Measurements on bulk GaPO4 (P3121) find a band gap of 7.1 eV. According to PBE+D3, a (110)-oriented gallium phosphate surface [No. 20] (9.9 Å film) has a calculated minimum direct band gap of 3.995 eV.

In experiments on bulk SrCl2 (Fm-3m), the band gap is 7.5 eV. At the DFT (PBE) level, a (111)-oriented cubic strontium chloride surface (12.0 Å film) shows a calculated minimum direct band gap of 5.274 eV.